{"compound": "CaZrPd2", "space_group": "P4/mmm", "method": "SevenNet-l3i5 (machine-learned potential)", "remark": "without LO-TO splitting", "highest-frequency Γ mode without LO–TO splitting [cm^-1]": 187}
{"compound": "Sn2SiGeO8", "space_group": "I-4m2", "method": "DFT-PBEsol", "remark": "without LO-TO splitting", "highest-frequency Γ mode without LO–TO splitting [cm^-1]": 946}
{"compound": "rhombohedral Sr2Pd3In", "space_group": "R-3m, rhombohedral", "system": "with the lattice vectors of Ca2Pd3In", "method": "MACE-MPA-0 (machine-learned potential)", "remark": "without LO-TO splitting", "highest-frequency Γ mode without LO–TO splitting [cm^-1]": 223}
{"compound": "trigonal Sr2CaO3", "space_group": "P-3m1, trigonal", "system": "biaxially strained by -1% in the (0001) plane", "method": "DFT-PBEsol", "remark": "without LO-TO splitting", "highest-frequency Γ mode without LO–TO splitting [cm^-1]": 476}
{"compound": "Zn8SSe7", "space_group": "P3m1", "method": "DFT-PBEsol", "remark": "without LO-TO splitting", "highest-frequency Γ mode without LO–TO splitting [cm^-1]": 319}
{"compound": "trigonal In2Ga2S3Se", "space_group": "P3m1, trigonal", "system": "under 3 GPa pressure", "method": "r2SCAN+D3(BJ)", "remark": "without LO-TO splitting", "highest-frequency Γ mode without LO–TO splitting [cm^-1]": 348}
{"compound": "tetragonal MoAu6Zn", "space_group": "P4/mmm, tetragonal", "method": "hybrid DFT (HSE06)", "remark": "without LO-TO splitting", "highest-frequency Γ mode without LO–TO splitting [cm^-1]": 160}
{"compound": "rhombohedral Mg2Zn3S4Se", "space_group": "R3m, rhombohedral", "system": "with the lattice vectors of Mg2Cd3S4Se", "method": "DFT-PBEsol", "remark": "without LO-TO splitting", "highest-frequency Γ mode without LO–TO splitting [cm^-1]": 333}
{"compound": "trigonal SnSiC", "space_group": "P-3m1, trigonal", "system": "under uniaxial strain of +1.5% in the [1-100] direction", "method": "DFT (r2SCAN)", "remark": "without LO-TO splitting", "highest-frequency Γ mode without LO–TO splitting [cm^-1]": 821}
{"compound": "trigonal TiZrTaSe6", "space_group": "P3m1, trigonal", "system": "under biaxial strain of +1.5% in the (0001) plane, other dimensions fixed", "method": "r2SCAN+rVV10", "remark": "without LO-TO splitting", "highest-frequency Γ mode without LO–TO splitting [cm^-1]": 291}
{"compound": "tetragonal GaAl2As2Sb", "space_group": "I-4m2, tetragonal", "method": "PET-OMat-S (machine-learned potential)", "remark": "without LO-TO splitting", "highest-frequency Γ mode without LO–TO splitting [cm^-1]": 353}
{"compound": "rhombohedral InGa3Te2Se2", "space_group": "R3m, rhombohedral", "system": "biaxially strained by +1% in the (0001) plane", "method": "PET-OMat-S+D3(BJ) (machine-learned potential)", "remark": "without LO-TO splitting", "highest-frequency Γ mode without LO–TO splitting [cm^-1]": 276}
{"compound": "tetragonal BaSnN2", "space_group": "I-42d, tetragonal", "method": "DFT-PBEsol", "remark": "without LO-TO splitting", "highest-frequency Γ mode without LO–TO splitting [cm^-1]": 659}
{"compound": "monoclinic Hf2ZrS2Se4", "space_group": "C2/m, monoclinic", "system": "biaxially strained by -3% in the (001) plane", "method": "PET-OMat-S+D3(BJ) (machine-learned potential)", "remark": "without LO-TO splitting", "highest-frequency Γ mode without LO–TO splitting [cm^-1]": 317}
{"compound": "Na2PdH6", "space_group": "Fm-3m", "method": "r2SCAN+D3(BJ)", "remark": "without LO-TO splitting", "highest-frequency Γ mode without LO–TO splitting [cm^-1]": 2013}
{"compound": "rhombohedral LiCa2AgBr6", "space_group": "R3, rhombohedral", "system": "under uniaxial strain of +4.5% in the [1-100] direction", "method": "hybrid DFT (HSE06)", "remark": "without LO-TO splitting", "highest-frequency Γ mode without LO–TO splitting [cm^-1]": 222}
{"compound": "tetragonal Si5C3Ge2", "space_group": "I-4m2, tetragonal", "system": "biaxially strained by -1.6% in the (001) plane", "method": "DFT-PBEsol", "remark": "without LO-TO splitting", "highest-frequency Γ mode without LO–TO splitting [cm^-1]": 738}
{"compound": "orthorhombic Mg3S2Se", "space_group": "Immm, orthorhombic", "method": "PET-OMAD-S (machine-learned potential)", "remark": "without LO-TO splitting", "highest-frequency Γ mode without LO–TO splitting [cm^-1]": 277}
{"compound": "LaTa2Ru3", "space_group": "P4/mmm", "method": "DFT-PBEsol", "remark": "without LO-TO splitting", "highest-frequency Γ mode without LO–TO splitting [cm^-1]": 221}
{"compound": "orthorhombic W2Ta", "space_group": "Cmcm, orthorhombic", "method": "HISS", "remark": "without LO-TO splitting", "highest-frequency Γ mode without LO–TO splitting [cm^-1]": 221}
{"compound": "BaSnF4", "space_group": "Amm2", "system": "on the lattice of BaGeF4", "method": "DFT (r2SCAN)", "remark": "without LO-TO splitting", "highest-frequency Γ mode without LO–TO splitting [cm^-1]": 377, "experimental value": "BaSnF4 (P4/nmm): highest zone-centre phonon = 467 cm⁻¹ (powder, Raman at ambient pressure)"}
{"compound": "hexagonal BaPd5", "space_group": "P6/mmm, hexagonal", "method": "PET-OMAD-S (machine-learned potential)", "remark": "without LO-TO splitting", "highest-frequency Γ mode without LO–TO splitting [cm^-1]": 234}
{"compound": "tetragonal Ba2Fe2OS2F2", "space_group": "I4/mmm, tetragonal", "method": "PET-OMat-S (machine-learned potential)", "remark": "without LO-TO splitting", "highest-frequency Γ mode without LO–TO splitting [cm^-1]": 426}
{"compound": "monoclinic Sc4PAsBi2", "space_group": "P2/m, monoclinic", "method": "hybrid DFT (HSE06)", "remark": "without LO-TO splitting", "highest-frequency Γ mode without LO–TO splitting [cm^-1]": 280}